First-principles data

At the DFT (PBE) level, CoB (space group I41/amd, tetragonal) shows a theoretical bandgap energy of 0.00 eV. When CoB (Pnma) is measured, the band gap is 0 eV (a metal, no gap).

According to r2SCAN meta-GGA, CdS2O7 (space group P-1) has a theoretical bandgap energy of 5.12 eV.

According to r2SCAN meta-GGA, Pd2RhTe2 (space group Cmcm) (no spin) has a mean atomic volume of 19.3 Å^3/atom.

At the r2SCAN meta-GGA level, NpGa6 (space group I4/mcm, tetragonal) shows a ρ_calc of 8.07 g/cm^3, an energy above the convex hull of competing phases of 22 meV/atom, an atomisation energy per atom of 3.31 eV atom⁻¹ and a total DOS at the Fermi energy of 0.22 per eV per atom.

At the r²SCAN+U level, Ba6Cr5SiO16 (space group R3, rhombohedral) shows a mean atomic volume of 14.5 Å^3/atom.

At the r2SCAN meta-GGA level, Ti2ZnB2 (space group Cmmm, orthorhombic) shows an E_form of -0.77 eV atom⁻¹.

At the G₀W₀@r²SCAN level, ilmenite-type NaNbO3 (space group R-3) shows a theoretical difference between the direct and fundamental G0W0 band gaps without excitonic effects of 0.00 eV.

At the r2SCAN meta-GGA level, WFe4NiAl4 (space group P4/nmm, tetragonal) shows a ρ_calc of 8.10 g/cm^3, an atomisation energy per atom of 4.83 eV atom⁻¹ and a total DOS at the Fermi energy of 0.229 per eV per atom.

At the r2SCAN meta-GGA level, LiV3N4 (space group Pnnm, orthorhombic) shows a bulk elastic modulus of 278 GPa.

At the r²SCAN+rVV10 level, RbAu4In4 (space group I4/m, tetragonal) shows a mean atomic volume of 24.8 Å^3/atom.

At the r2SCAN meta-GGA level, IrSn2 (space group Fm-3m, cubic) shows an E_form of -0.30 eV atom⁻¹.

According to DFT (PBE), CsInI4 (space group F222) has a magnetic moment of 0.00 μB/atom.

At the HSE06 hybrid DFT level, NaIO3 (space group Pnma, orthorhombic) shows a theoretical smallest direct gap of 5.31 eV.

According to r²SCANh, Lu3CuSiS7 (space group P63, hexagonal) has an E_form of -1.60 eV atom⁻¹.

At the r²SCAN+U level, RbFe2OF5 (space group I41md) shows a ρ_calc of 3.75 g/cm^3.

At the r²SCAN+rVV10 level, USb2 (space group P4/nmm, tetragonal) shows a ρ_calc of 9.71 g/cm^3, an energy above the convex hull of competing phases of -65 meV/atom, an atomisation energy per atom of 4.39 eV atom⁻¹ and a total DOS at the Fermi energy of 0.57 per eV per atom. When it is measured, the density is 10.04 g/cm³ (tetragonal).

According to r2SCAN meta-GGA, BaPbSiO3(SeO3) (space group P1, triclinic) has a ρ_calc of 5.55 g/cm^3, an energy above the convex hull of competing phases of 34 meV/atom and an atomisation energy per atom of 5.09 eV atom⁻¹.

According to r²SCAN+D4, H4POCl (space group Cm, monoclinic) has a ρ_calc of 1.49 g/cm^3 and an energy above the convex hull of competing phases of 130 meV/atom.

According to PBE0, CsRb2F6 (space group Immm, orthorhombic) has a maximum local moment m_max of 0.48 μB, a spontaneous magnetization of 0.00 T and an energy change from FM to the most stable non-FM ordering of 0.0 meV per magnetic atom.

According to r2SCAN meta-GGA, ZrMn4P2 (space group P42/mnm, tetragonal) has a ρ_calc of 6.71 g/cm^3, an energy above the convex hull of competing phases of 39 meV/atom, an atomisation energy per atom of 4.31 eV atom⁻¹ and a total DOS at the Fermi energy of 0.67 per eV per atom.

According to HSE06 hybrid DFT, NaBiHf2O6 (space group Imm2) has a mean atomic volume of 13.2 Å^3/atom.

According to LDA against the same mixture, CsLi2Ba2MgF9 (space group P63/mmc) (compare: mixture) has a LDA energy relative to the mixture of competing phases of 23 meV/atom.

At the DFT (PBE) level, LaScSi (space group I4/mmm, tetragonal) shows a magnetic moment of 0.00 μB/atom.

According to HSE06 hybrid DFT, K2PdCr9S16 (space group P-1, triclinic) has a HSE06 band gap of 0.84 eV.

According to r²SCAN+rVV10, K2B12H12 (space group Fm-3) has a mean atomic volume of 10.9 Å^3/atom. In the lab, it shows a volume of 11.55 Å³/atom (diffraction).

At the r2SCAN meta-GGA level, cubic perovskite CsMgF3 shows an E_form of -3.47 eV atom⁻¹.

At the DFT (PBE) level, LiBaSb (space group Pnma, orthorhombic) shows a mean atomic volume of 31.0 Å^3/atom. In the lab, LiBaSb (P63/mmc) shows a volume of 31.22 Å³/atom (293 K, diffraction).

According to r2SCAN meta-GGA, Ca3As2 (space group P-4m2, tetragonal) has a high-frequency dielectric constant ε_∞ (r2SCAN) of 5.48.

At the r²SCAN+U level, KCrTi2O6 (space group C2/m) shows a maximum local moment m_max of 2.37 μB, a spontaneous magnetization of 0.00 T and an energy change from FM to the most stable non-FM ordering of -1.3 meV per magnetic atom.

At the r2SCAN meta-GGA level, Sr2RhNbO6 (space group P21/c, monoclinic) shows a ρ_calc of 6.20 g/cm^3, an energy above the convex hull of competing phases of -35 meV/atom and an atomisation energy per atom of 5.93 eV atom⁻¹.

At the r²SCAN+U level, LiMoF4 (space group Cmmm, orthorhombic) (remark: the magnetic order is undecided) shows a maximum local moment m_max of 1.71 μB, a spontaneous magnetization of 0.49 T and an energy change from FM to the most stable non-FM ordering of 0.0 meV per magnetic atom.

At the r2SCAN meta-GGA level, LaSbTeO6 (space group P6322, hexagonal) shows a ρ_calc of 5.90 g/cm^3, an energy above the convex hull of competing phases of 156 meV/atom and an atomisation energy per atom of 4.80 eV atom⁻¹.